{"compound": "MoSeTe", "space_group": "P63mc", "system": "+0.5% biaxial strain in the (0001) plane", "method": "PBE+D2", "computed electronic band gap [eV]": 0.6}
{"compound": "GaAlN2", "space_group": "P3m1, no. 156", "system": "(0001) biaxial strain, ε = -3.6%", "method": "DFT-PBE", "lattice constant a [angstrom]": 3.058, "lattice constant c [angstrom]": 20.91, "density ρ [g/cm3]": 4.893, "average nearest-neighbor distance [angstrom]": 1.890, "shortest Ga–X distance (X in the first shell) [angstrom]": 1.908, "longest Ga–X distance (X = first-shell neighbor) [angstrom]": 1.969}
{"compound": "WN", "space_group": "P63/mmc", "method": "DFT-PBE", "K_0 [GPa]": 381, "experiment": "WN (P-6m2): bulk modulus 342 GPa (powder, hydrostatic volume compression)"}
{"compound": "H2CdO2", "system": "2D sheet, biaxial in-plane strain ε = +1%", "method": "PBEsol+SOC", "ionization potential [eV]": 4.3}